Compound & Symmetry & Case & Functional & Calculated band gap [eV] & experiment \\
\hline
dicesium oxide & R-3m, #166 & -2% equibiaxial strain in (0001) & HSE06@PBE & 1.88 & Cs2O (R-3m): band gap = 2.1 eV (n-type, approximate) \\
geikielite (magnesium titanium trioxide) & - & - & HSEsol & 5.21 & band gap = 3.7 eV (298 K) \\
CaAl2HfO6 & Imm2, #44 & uniaxial [100] strain of +2.4%, laterally clamped & HSE06@PBE & 6.01 & - \\
vacancy-ordered double perovskite potassium hexachlorotitanate(IV) & - & - & GW (G₀W₀@PBE) & 4.62 & - \\
chromium oxide bromide & - & 2D form, at the lattice parameters of CrOCl & r²SCAN & 1.47 & - \\
Lu2CoGa8 & P4/mmm, #123 & - & PW91 & 0.00 & band gap = 0 eV (a metal, no gap) \\
AlGaNSb & Pc, #7 & - & SCAN & 0.00 & - \\
hexagonal GeSb4Te7 & P-3m1 & - & vdW-DF & 0.39 & GeSb4Te7 (amorphous): optical gap = 0.5 eV (film, optical transmission) \\
Zr2Se3S & - & 2D form & PBEsol & 0.39 & - \\
CdZnSi2O6 & R3, #146 & uniaxial [1-100] strain of +3%, laterally clamped & r²SCAN & 3.54 & - \\
WRuN & P4/nmm, #129 & - & PBEsol & 0.00 & - \\
AlN & Pa-3 & - & r²SCAN+rVV10 & 2.93 & AlN (P63mc): band gap = 5.9 eV \\
SnCO4 & P321, #150 & - & HSE06@PBE & 2.66 & - \\
zinc-blende aluminum monophosphide & - & -1.6% equibiaxial strain in (111) & WC & 1.36 & unstrained AlP (F-43m): band gap = 2.43 eV \\
Ge2Ga2O5 & P-3m1, #164 & at 1 GPa & GW (G₀W₀@PBE) & 1.02 & - \\
Hg5Se4Te & I-4m2 & - & WC & 0.00 & - \\
divanadium hydride & I41/amd, #141 & -3% equibiaxial strain in (001) & r²SCAN & 0.00 & unstrained VH0.5 (alloy): band gap = 0 eV (a metal, no gap) \\
SnSi7 & Amm2, #38 & - & HSE06@PBE & 0.72 & - \\
scandium orthoaluminate & I4/mcm, #140 & at 16 GPa & WC & 2.64 & - \\
La2ScGaO6 & P-6m2, #187 & - & HSE06 & 4.60 & - \\
PbTi2SnO6 & P4/mmm, #123 & at 3 GPa & HSE06 & 2.23 & - \\
K2MnS2 & Ibam, #72 & at the lattice parameters of Rb2MnS2 & PBE0 & 3.32 & - \\
TiSSe & P-3m1 & -2% uniaxial strain along [1-100] & PBE+D3(BJ) & 0.00 & - \\
NbWO4 & I-4m2 & - & LDA & 0.00 & - \\